DFT results

formula; space group; case; theory; remark; result; measured
tetragonal ordered Sn0.5Ge0.5; P4/nmm, tetragonal; -; HSE06; doubtful: it includes the strain energy of another functional's geometry; formation energy 0.33 eV per atom; -
tetragonal Cd4CuRh; I422, tetragonal; -; HSE06; doubtful; volume 20.9 Å³ per atom; -
cubic O8SnSr6; Fm-3m, cubic; -; r²SCANh; -; calculated smallest direct gap 3.785 eV; -
WZ indium monophosphide; -; -0.8% uniaxial strain along [11-20]; MACE-MPA-0 (machine-learned potential); -; volume 26.6 Å³ per atom; unstrained InP (F-43m): volume 25.41 Å³/atom (diffraction)
orthorhombic BaPd2Zn2; Fmmm, orthorhombic; -; SOGGA11; -; density of states within about 0.4 eV of the Fermi level 0.393 states/eV per atom; -
tetragonal Cd4HgSeTe4; I-4, tetragonal; -; HSE06; -; formation energy -0.56 eV per atom; -
high-pressure clinoenstatite (magnesium metasilicate); C2/c, monoclinic; -; HSE06+BSE; -; refractive index at 589 nm with excitons 1.718; MgSiO3 (clinoenstatite): refractive index 1.654 (at 589 nm, single value for biaxial crystal)
tetragonal ordered Ta0.5Nb0.5Mo; P4/mmm, tetragonal; -; PBEsol; -; "density of states within about 0.2 eV of the Fermi level 0.594 states/eV per atom; mean Fermi velocity 7.393 10⁵ m/s; shear modulus (Hill average) 92.32 GPa; Young's modulus (Hill average) 245.8 GPa; elastic constant C11 413.8 GPa; elastic constant C12 158.2 GPa"; -